First-principles data

CaPtGe$_3$ (I4mm); DFT (r2SCAN); average volume per atom: 19.8 Å3/atom
Ta2GeC (P63/mmc); DFT (r2SCAN); average volume per atom: 14.1 Å3/atom
CuRhTe$_2$ (P$\bar{3}$m1); r2SCAN+rVV10; average volume per atom: 20.1 Å3/atom
RbAgBi$_2$O$_4$ (C2/m); DFT (r2SCAN); average volume per atom: 21.1 Å3/atom
Al$_2$ReN$_4$ (Fd$\bar{3}$m); DFT (r2SCAN); average volume per atom: 10.0 Å3/atom
NaBa$_4$B$_3$N$_6$ (Im$\bar{3}$m); DFT (r2SCAN); average volume per atom: 17.7 Å3/atom; vs experiment: volume 17.72 Å³/atom (diffraction)
Li$_2$Zn$_3$Al (P6$_3$/mmc); DFT (r2SCAN); average volume per atom: 15.8 Å3/atom
Sr$_2$Rh$_2$Ir$_3$B$_4$ (Fmmm); DFT (r2SCAN); average volume per atom: 14.3 Å3/atom